Simulation summary

| Compound | Space group | System | lab value | Functional | Mean-field Néel temperature T_N from HSE06 energy mapping [K] | Curie–Weiss temperature ΘCW from a spin-model fit to HSE06 energies of magnetic orders [K] | Width of the magnon spectrum from mapping HSE06 energies of magnetic orders onto a spin model [meV] | Magnon speed from a fit to HSE06 energies of magnetic configurations [km s⁻¹] |
|---|---|---|---|---|---|---|---|---|
| cubic Al2CoO4 | Fd-3m | transition: Néel | Curie-Weiss temperature = -109 K (by SQUID magnetometry, on a powder) | HSE06 fit to orders | 24 | -52 | 3 | 0.3 |
| MnIrO4 | I41md | transition: Néel | - | HSE06 fit to orders | 281 | -302 | 129 | 18.4 |